demicheleite-(Br) (bismuth sulfobromide); r²SCAN+rVV10 with independent particles and r²SCAN+rVV10's gap, at long wavelengths; long-wave birefringence by independent particles: 0.273; long-wave refractive index by independent particles: 2.91
TaBe2B2 [I4/mmm]; PBEsol, harmonic; lowest optical phonon at Γ (negative if imaginary) by PBEsol: 338 cm⁻¹; highest phonon at Γ without the LO shift by PBEsol: 826 cm⁻¹; lowest phonon among the waves that double the cell (negative if imaginary) by PBEsol: 110 cm⁻¹; most imaginary phonon (negative, or 0 if there is none) by PBEsol: 0 cm⁻¹; top of the phonon spectrum by PBEsol: 826 cm⁻¹; mean phonon frequency by PBEsol: 479 cm⁻¹
HfInAgBr₆ [R3, No. 146]; vdW-DF-cx; density: 5.37 g/cm³
V₈Tl₇Rb₉O₂₈ [P3m1, No. 156]; DFT-r2SCAN; volume: 18.9 Å³/atom
infinite-layer SrFeO2 [P4/mmm]; r²SCANh; band gap by r2SCANh: 1.38 eV; excess of the least direct gap over the band gap by r2SCANh: 0.42 eV
antifluorite magnesium germanide; r²SCAN, of the electrons alone, at long wavelengths; birefringence: 0.000; refractive index: 3.600; vs lab value: refractive index = 3.9 (at 550 nm, approximate value)
lithium metasilicate [Cmc2₁, No. 36]; DFT-r2SCAN; static dielectric constant: 6.1; vs lab value: static permittivity = 6.7 (1 kHz to 10 MHz)
YSbTe [I4/mmm, No. 139]; DFT-PBEsol; volume: 27.2 Å³/atom
BeOsZr [Pnma, No. 62]; DFT-PBEsol; volume: 14.3 Å³/atom
infinite-layer CuCaO₂; rev-vdW-DF2; net magnetic moment: 0.00 μB/atom
Au₂NaSi₂ [I4/mmm, No. 139]; PBEsol, quasi-harmonic to first order; mean linear thermal expansion at 300 K by PBEsol: 16.1 10⁻⁶/K; mean linear thermal expansion from 300 to 1000 K by PBEsol: 16.9 10⁻⁶/K; mean Grüneisen parameter at 300 K by PBEsol: 2.01; thermal pressure coefficient at 300 K by PBEsol: 4.23 MPa/K
Nb₂LiSe₄ [Pmma, No. 51]; r²SCAN+D4; formation energy: -1.18 eV/atom
Co₂LuLiB₈ [Amm2, No. 38]; DFT-r2SCAN; net magnetic moment: 0.00 μB/atom
Al₂BeTh₂Si [Imm2, No. 44]; DFT-r2SCAN; density: 7.25 g/cm³; energy above competing phases: 40 meV/atom; cohesive energy: 5.14 eV/atom; states at Fermi level: 0.20 per eV per atom
In₂CaTe₄ [I422, No. 97]; r²SCAN+rVV10; calculated band gap: 1.00 eV
CaGa2I4 [Cmmm]; r²SCAN+rVV10; volume: 38.0 Å³/atom
Mg₃ThC [Cmcm, No. 63]; DFT-PBEsol; volume: 21.4 Å³/atom
TlRb₂Po₆ [Immm, No. 71]; r²SCAN+rVV10; density: 7.06 g/cm³; energy above competing phases: 57 meV/atom; cohesive energy: 2.50 eV/atom; states at Fermi level: 0.34 per eV per atom
H₆Si₅O₂F₄ [P1, No. 1]; r²SCAN+rVV10; density: 1.63 g/cm³; energy above competing phases: 36 meV/atom; cohesive energy: 4.29 eV/atom
HgBiF₃ [R3m, No. 160]; r²SCAN with spin-orbit coupling; share of the conduction edge's spins on one axis in r2SCAN: 50 %; spin splitting at the conduction edge in r2SCAN: 622 meV; spin splitting at the valence edge in r2SCAN: 1 meV; Rashba coefficient of the conduction edge in r2SCAN: 2.28 eV Å; Rashba coefficient of the valence edge in r2SCAN: 0.04 eV Å
K₃SbSe₃S [Cmc2₁, No. 36]; r²SCAN+rVV10; formation energy: -1.04 eV/atom
PtSrLi₅ [P4/mmm, No. 123]; DFT-r2SCAN; largest atomic moment: 0.04 μB; magnetisation: 0.02 T; size of the spin polarisation at Fermi level: 10 %; lead of parallel spins over the best other order: 4 meV per magnetic atom
Be₃Tc [P6₃/mmc, No. 194]; DFT-r2SCAN; net magnetic moment: 0.10 μB/atom
dithallium tritelluride [Pnma, No. 62]; DFT-r2SCAN; formation energy: -0.22 eV/atom; vs lab value: Tl2Te3 (C2/c): formation enthalpy = -90.2 kJ/mol (at 298 K, by electromotive force measurements)
chalcopyrite MgSiAs2 [I-42d]; G0W0 from r²SCAN; least direct gap by G0W0 from r2SCAN: 2.17 eV; excess of the least direct gap over the band gap by G0W0 from r2SCAN: 0.00 eV; vs lab value: optical gap = 1.83 eV (at an unstated temperature)
lead tungstate [P2/c, No. 13]; r²SCAN+rVV10; net magnetic moment: 0.00 μB/atom
boron thiophosphate [I222, No. 23]; r²SCAN, averaged at 300 K; mean hole mass: 1.90 mₑ
NdY2O3Br3 [P4/nmm]; DFT-r2SCAN (remark: 4f levels left out); calculated least direct gap: 4.92 eV
alpha-boron oxide; DFT-HSE06; calculated band gap: 8.46 eV; vs lab value: band gap = 9.0 eV (α, hexagonal)
Mo₇Sc [Im3̄m, No. 229]; time-dependent LDA; main peak of electron energy loss by TDDFT: 24.2 eV
AuBiTe₃ [R3m, No. 160]; optB86b-vdW; density: 8.98 g/cm³; energy above competing phases: 68 meV/atom; states at Fermi level: 0.66 per eV per atom
zinc-blende InP [F-43m]; r²SCAN+rVV10; density: 4.75 g/cm³; energy above competing phases: -251 meV/atom; cohesive energy: 3.45 eV/atom; vs lab value: density = 4.81 g/cm³, cohesive energy = 3.48 eV per atom